Crystal, Space group, System, Functional, Remark, Result, measured
TiCu2Al, P4/mmm, -, LAK, -, volume per atom 14 Å³ per atom, TiCu2Al (Fm-3m): volume 13.66 Å³/atom (diffraction)
InSiO3, P-31m, -, GGA-PBEsol, -, volume per atom 14 Å³ per atom, -
SnGe5, P-4m2, -, SOGGA, -, N(E) within ~0.4 eV of EF 0.078 states/eV per atom, -
BaPdO3, P63mc, -, GGA-PBEsol, -, minimum optical phonon frequency ω_min at the Γ point (imaginary modes negative) 82.31 cm-1, -
Be3CdSe2Te2, C2, -, r2SCAN meta-GGA, -, polycrystalline longitudinal elastic wave velocity vl 4.580 km/s; transverse sound velocity vt of the polycrystalline aggregate 2.599 km/s; θD^el 305.1 K, -
Nb4GaGeC2, P-6m2, -, HSE06 hybrid DFT, -, N(E) within ~0.2 eV of EF 0.294 states/eV per atom, -
NbCo2Ni, P4/mmm, -, DFT-LDA, -, magnetic moment 0.2 μB per atom, -
Fe2RuAl3, P4/mmm, -, HSE06 hybrid DFT, doubtful: it relaxed to a cell whose proportions differ from the given one's by over 8%, volume per atom 13 Å³ per atom, -
Ag2ZnGa, I-4m2, -, r2SCAN+D3(BJ), doubtful: it includes the strain energy of another functional's geometry, enthalpy of formation 0.0 eV/atom, -
GeSiC, P3m1, -, GFN1-xTB (tight binding), -, minimum optical phonon frequency ω_min at the Γ point (imaginary modes negative) 38.61 cm-1, -
Ag4TiTe2S2, C2, -, HSE06 hybrid DFT, -, calculated band-gap energy 1.9 eV, -
V3W5, Im-3m, -1.5% biaxial strain in the (110) plane, r2SCAN meta-GGA, -, "N(E) within ~0.2 eV of EF 0.525 states/eV per atom; E_strain 9.090 meV per atom; average in-plane normal stress (+ tensile, − compressive) -6.414 GPa", -
Zr6PtIn, Pm-3, -, vdW-DF-cx, -, calculated band-gap energy 0.0 eV, -
CsRbAu2Te2Se4, C2, -, r2SCAN meta-GGA, -, average distance from Cs to its 9 nearest neighbors 3.766 Å; average distance from Rb to its 9 nearest neighbors 3.748 Å, -
ordered In0.125Ga0.875Sb, F-43m, -, PET-OMat-S (machine-learned potential), -, mixing energy relative to InSb and GaSb in the F-43m structure 8.760 meV per atom; ν_VRH 0.228; empirically estimated Vickers hardness 4.003 GPa; polycrystalline longitudinal elastic wave velocity vl 3.763 km/s; transverse sound velocity vt of the polycrystalline aggregate 2.235 km/s; θD^el 235.0 K, -
Rb2Mg3GeP4, C222, -, GGA-PBEsol, -, electron band mass 0.45 mₑ, -
Ga3Al5As4Sb4, R3m, -, r2SCAN meta-GGA, -, volume per atom 26 Å³ per atom, -
ZrHf2SSe5, P3m1, at a pressure of 1 GPa, rVV10, -, volume per atom 25 Å³ per atom, -
Sc5TiW2Zn4, I4mm, -, PBEsol+DMFT, -, calculated band-gap energy 0.0 eV, -
Ba4N2HI, R-3m, +0.75% uniaxial strain parallel to [0001], AM05, -, volume per atom 28 Å³ per atom, -
YGa2AlN4, Pmm2, -, SevenNet-0 (machine-learned potential), -, minimum optical phonon frequency ω_min at the Γ point (imaginary modes negative) 117.2 cm-1, -
ordered Ca0.5Ba0.5TiO3, Amm2, -, PET-OMAD-S (machine-learned potential), -, shear modulus (VRH average) 55.54 GPa; Hill-averaged Young's modulus 139.6 GPa; ν_VRH 0.257; polycrystalline longitudinal elastic wave velocity vl 5.871 km/s; transverse sound velocity vt of the polycrystalline aggregate 3.357 km/s; θD^el 479.3 K, -
ZnS, R3m, "+4.5% biaxial strain in the (0001) plane, other dimensions held", PET-OMAD-S (machine-learned potential), -, "E_strain 39.86 meV per atom; average in-plane normal stress (+ tensile, − compressive) 6.702 GPa", -
Ga2BiAs, P-4m2, -, r2SCAN meta-GGA, -, volumetric mass density 6.473 g/cm^3; avg. NN distance rNN 2.563 Å; a 4.241 Å; c-axis length 6.040 Å; ⟨d⟩ from the Bi site to its 4 NNs 2.692 Å, -